Calculated properties

| Compound | Space group | Case | Method | Remark | Result | experiment |
|---|---|---|---|---|---|---|
| AgF4Tm | P2_1/m | - | DFT-r2SCAN | - | density 7.78 g/cm³; energy above competing phases 4 meV/atom | - |
| Br2STi2 | C2/m | - | DFT-r2SCAN | - | formation energy -1.45 eV/atom | - |
| mercury(II) fluoride | P-62m | - | r2SCAN+rVV10 | - | volume 12.6 Å³/atom | HgF2 (Fm-3m): volume = 14.17 Å³/atom (diffraction) |
| Eu2Lu4Zn3Al3 | I4/mmm | - | DFT-r2SCAN | - | density 7.74 g/cm³; energy above competing phases 34 meV/atom; cohesive energy 3.42 eV/atom; states at Fermi level 0.68 per eV per atom | - |
| GdIr2Si2 | I4/mmm | - | DFT-r2SCAN | - | calculated band gap 0.00 eV | - |
| rubidium fluoroborate | F-43m | - | DFT-r2SCAN | - | volume 18.3 Å³/atom | RbBF4 (Pnma): volume = 15.61 Å³/atom (diffraction) |
| gamma-P3N5 | Imm2 | - | DFT-PBE | - | formation energy -0.17 eV/atom | P3N5 (phase not stated): formation enthalpy = -298 kJ/mol |
| LaSnZn | P6_3/mmc | - | DFT-PBE | - | magnetic moment 0.00 μB/atom | - |
| rock-salt dysprosium monoarsenide | - | - | DFT-PBE | 4f levels left out | calculated band gap 0.00 eV | - |
| CoF6Ni | P2_1/c | - | r2SCAN+U | - | density 4.29 g/cm³; energy above competing phases 18 meV/atom | - |
| AsCrTe3 | Pmc2_1 | - | r2SCAN+rVV10 | - | largest atomic moment 3.21 μB; magnetisation 0.00 T; lead of parallel spins over the best other order -1 meV per magnetic atom | - |
| ordered Hf0.5Ti0.5O2 | P2/c | - | PET-OMAD, quasi-harmonic to first order (on a structure that the potential relaxed and DFT didn't) | - | mean linear thermal expansion at 300 K by a learned potential 9.5 10⁻⁶/K; mean linear thermal expansion from 300 to 1000 K by a learned potential 11.1 10⁻⁶/K; mean Grüneisen parameter at 300 K by a learned potential 1.84 | - |
| arsenic(III) telluride | P2_1/c | - | r2SCAN+rVV10 | the crystal is unstable | energy given off on taking up O2 4.38 eV per molecule | - |
| praseodymium vanadate | I4_1/amd | element: Li | DFT-r2SCAN | - | largest strain on filling it with Li 1.8 %; mean voltage of filling it with Li 1.26 V; capacity on filling it with Li 102 mAh/g | - |
| 3R-NbS2 | R3m | - | r2SCAN+rVV10 | - | largest atomic moment 0.43 μB; magnetisation 0.00 T; lead of parallel spins over the best other order -9 meV per magnetic atom | - |
| CsTl2BiBr6 | P21/c | - | r2SCAN+rVV10 | - | density 5.42 g/cm³; energy above competing phases 45 meV/atom; cohesive energy 2.81 eV/atom | - |
| SrMg4GeSb2 | R-3m | - | DFT-HSE06 | - | calculated least direct gap 1.48 eV | - |
| Ca3NaS5Sc | Cm | - | r2SCAN+rVV10 | - | formation energy -2.26 eV/atom | - |
| Cu3EuO4 | Pm-3n | - | DFT-r2SCAN | - | calculated band gap 0.00 eV | - |
| potassium tricyanomethide | R-3c | - | DFT-r2SCAN | - | magnetic moment 0.00 μB/atom | - |
| ZnCr2TeSe3 | R-3m | - | DFT-r2SCAN | - | calculated least direct gap 0.44 eV | - |
| EuSi2O2N2 | Cmc21 | - | DFT-r2SCAN | - | volume 12.2 Å³/atom | - |
| AgCdS2Tl | I-4m2 | - | DFT-r2SCAN | - | density 6.73 g/cm³; cohesive energy 2.80 eV/atom | - |
| CdInTe4Zn2 | R3m | - | r2SCAN+rVV10 | - | calculated band gap 0.00 eV | - |